Task: estimate the PBEsol result for H4CrO2Cl2 (C2/m) (spins up-up-down).
Answer: largest spin moment on one atom 3.605 μB and energy relative to the parallel start -14.13 meV per Cr atom

Task: estimate the MS2 result for Pb1 Sb3 (R3̄m).
Answer: volume 30.1 Å³ per atom

Task: estimate the r2SCAN result for CaYSe2 (R-3m) (+1.5% biaxial strain in the (0001) plane).
Answer: density of states within about 0.2 eV of the Fermi level 0.385 states/eV per atom, mean Fermi velocity 6.128 10⁵ m/s, energy relative to the unstrained cell 3.774 meV/atom and mean in-plane stress, positive in tension 1.629 GPa

Q: What does PBEsol give for Ag3 Cu3 Sn2 (Pmmm)?
A: The elastic Debye temperature is 225.4 K.

Q: What does MACE-MPA-0 (machine-learned potential) give for Al2 Se3 (Imm2)?
A: The volume is 25.7 Å³ per atom.
In experiments on Al2 Se3 (Cc), the volume is 24.63 Å³/atom (diffraction).

Q: What does MACE-MPA-0 (machine-learned potential) give for Ti4MnAu3 (P4/mmm)?
A: The volume is 16.2 Å³ per atom.

Task: estimate the r2SCAN+rVV10 result for Cl12 Ni1 Ta2 (P1̄).
Answer: volume 23.3 Å³ per atom

Q: What does rev-vdW-DF2 give for Hf1 Pt2 S8 V1 (P2/m)?
A: The density of states within about 0.4 eV of the Fermi level is 0.416 states/eV per atom, the spin polarisation near the Fermi level is 53.14 % and the largest spin moment on one atom is 1.120 μB.